DFT results

Q: What does HSE06 hybrid DFT give for triclinic YLu5WO12 (P1, #1)?
A: The calculated bandgap energy is 4.37 eV.

Q: What does HSE06 hybrid DFT give for tetragonal BaCa3Pd (I4mm, #107)?
A: The volume is 40.9 Å^3/atom.

Task: estimate the PET-MAD-S 1.6 (machine-learned potential) result for monoclinic Y3Hf2ZrP6 (C2/m, #12).
Answer: bulk modulus B 106 GPa

Task: estimate the HSE06 hybrid DFT result for monoclinic PbSnS2 (C2/m, #12).
Answer: volume 25.6 Å^3/atom

Task: estimate the r2SCAN+D3(BJ) result for tetragonal LaAgOSe (P4/nmm, #129).
Answer: low-frequency dielectric constant 20.2

Q: What does GAM give for BaSr5SO3Te2 (Cm)?
A: The orientationally averaged effective hole mass (harmonic average) is 0.459 m_e.

Q: What does DFT (PBEsol) give for tetragonal Cs3KAuCl3 (P4/mmm, #123)?
A: The polycrystalline longitudinal sound velocity is 2.439 km s⁻¹, the v_t (polycrystal) is 1.314 km s⁻¹ and the θ_D^el is 127.7 K.

Task: estimate the rMS-RPBEl result for cubic ZrCuGa (F-43m, #216).
Answer: E_form -0.43 eV/atom

Task: estimate the PET-OMAD-S (machine-learned potential) result for LaYGa2In2 (P-3m1).
Answer: Voigt–Reuss–Hill shear modulus 31.43 GPa, Hill-averaged Young's modulus 79.83 GPa, elastic constant C11 121.0 GPa, elastic constant C12 38.04 GPa, elastic constant C13 47.90 GPa and elastic constant C33 53.93 GPa

Q: What does SevenNet-l3i5 (machine-learned potential) give for cubic ScAgCuCd (F-43m, #216) (using the ScAgCuIn cell parameters)?
A: The minimum optical phonon frequency ω_min at the Γ point (imaginary modes negative) is 78.71 cm⁻¹.

Task: estimate the r2SCAN meta-GGA result for Cu2PbS2Se (Imm2).
Answer: volume 22.1 Å^3/atom

Q: What does PBEsol+D3(BJ) give for zinc-blende BeSe (F-43m, #216)?
A: The calculated bandgap energy is 3.58 eV.
Measurements on it find a band gap of 4.2 eV.

Q: What does HSE06 hybrid DFT give for orthorhombic Fr2PdPtH4 (Amm2, #38)?
A: The calculated bandgap energy is 1.17 eV.

Task: estimate the r2SCAN meta-GGA result for tetragonal Cs2MgSnTe4 (I-42m, #121).
Answer: minimum optical phonon frequency ω_min at the Γ point (imaginary modes negative) 41.94 cm⁻¹, mean clamped-ion dielectric constant 5.404 and polarization-averaged long-wavelength refractive index 2.325

Task: estimate the DFT (PBEsol) result for hexagonal LiO (P63/mmc) (+2% biaxial strain in the (11-20) plane).
Answer: calculated bandgap energy 2.09 eV
As measured, unstrained LiO (P63/mmc) has an optical gap of 3.0 eV (powder, 295 K, UV/Vis diffuse reflectance).

Task: estimate the GAM result for trigonal In2Ga2As3Sb (P3m1, #156) (0.5 GPa) (remark: without LO-TO splitting).
Answer: highest optical phonon frequency at Γ 232 cm⁻¹

Q: What does DFT (PBEsol) give for Cd3MgSTe3 (R3m)?
A: The elastic constant C13 is 29.81 GPa, the elastic constant C33 is 70.61 GPa, the elastic constant C44 is 11.23 GPa, the ν_VRH is 0.356, the polycrystalline longitudinal sound velocity is 3.444 km s⁻¹ and the v_t (polycrystal) is 1.628 km s⁻¹.

Q: What does DFT (PBEsol) give for C15 Laves phase TaV2 (uniaxial strain ε = -1% along [110]) (remark: without LO-TO splitting)?
A: The highest optical phonon frequency at Γ is 373 cm⁻¹.

Task: estimate the DFT (PBEsol) result for tetragonal NaZn2AlS4 (I-42m, #121).
Answer: elastic constant C33 70.15 GPa, elastic constant C44 29.56 GPa, ν_VRH 0.351, polycrystalline longitudinal sound velocity 5.401 km s⁻¹, v_t (polycrystal) 2.588 km s⁻¹ and θ_D^el 315.0 K

Task: estimate the MS2 result for sphalerite-type CdSe ((111) biaxial strain, ε = +1.5%).
Answer: calculated lowest direct bandgap 0.792 eV
In the lab, unstrained CdSe (sphalerite, F-43m) shows a band gap of 1.7 eV (300 K, direct).

Task: estimate the SevenNet-l3i5 (machine-learned potential) result for tetragonal HfTiNbCu (P4mm, #99) (remark: doubtful: it relaxed to a cell whose proportions differ from the given one's by over 8%).
Answer: bulk modulus B 131 GPa

Q: What does DFT (PBEsol) give for RbKTe (P4/nmm)?
A: The E_form is -0.97 eV/atom.

Task: estimate the vdW-DF2 result for monoclinic Hf3Ti3Mo2Ga4 (C2/m, #12) (remark: doubtful: it includes the strain energy of another functional's geometry).
Answer: mixing enthalpy with respect to Cmmm Ti3MoGa2 and Cmmm Hf3MoGa2 23.80 meV per atom

Task: estimate the r2SCAN meta-GGA result for orthorhombic LiAuS (Cmcm, #63) (remark: doubtful: it relaxed to a cell whose proportions differ from the given one's by over 8%).
Answer: orientationally averaged effective hole mass (harmonic average) 1.042 m_e, Voigt–Reuss–Hill shear modulus 9.19 GPa, Hill-averaged Young's modulus 24.59 GPa, ν_VRH 0.338 and polycrystalline longitudinal sound velocity 2.424 km s⁻¹